- ordered KCl₀.₅Br₀.₅ (R3̄m), (0001) biaxial strain, ε = -3%: vdW-DF2 volume 34 Å³ per atom
- SrCaTiSnO₆ (P4mm): HSE06 calculated band gap 3.2 eV
- LuCoTeSe (P3m1): LDA density of states within about 0.2 eV of the Fermi level 0.713 states/eV per atom, mean Fermi velocity 3.331 10⁵ m/s
- chromium nitride (CrN) (P6₃/mmc): PBEsol calculated band gap 0.0 eV
- HfMoO₅ (Pmn2₁), at 4 GPa: PBEsol lattice constant a 3.796 Å, lattice constant b 3.887 Å, lattice constant c 13.03 Å, density 6.123 g/cm³, mean distance to the nearest neighbour 1.870 Å, shortest distance from O to its first shell of neighbours 1.728 Å
- ZrTa (P3̄m1): PBE formation energy 0.3 eV per atom
- Fe₂SbPSe₆, nanosheet: LDA magnetic moment 0.2 μB per atom
- cuprite (cuprous oxide), at 3 GPa: PBEsol+D3(BJ) volume 12 Å³ per atom; vs lab value: Cu2O (Pn-3m) at ambient pressure: volume = 12.97 Å³/atom (diffraction)
- PdHf2 (Fm-3m): PBEsol lowest optical phonon at the zone centre (negative if imaginary) 137.3 cm⁻¹
- wurtzite cadmium sulfide (P6₃mc), (0001) biaxial strain, ε = +0.8%: PBE strain normal to the (0001) plane -0.696 %
- RbBiO₃ (Pm3̄m), -0.8% uniaxial strain parallel to [110]: PBEsol density of states within about 0.2 eV of the Fermi level 0.422 states/eV per atom, energy relative to the unstrained cell 0.504 meV/atom, uniaxial stress, positive in tension -1.259 GPa
- TiW2 (P-3m1): PET-MAD-S 1.6 (machine-learned potential) volume 16 Å³ per atom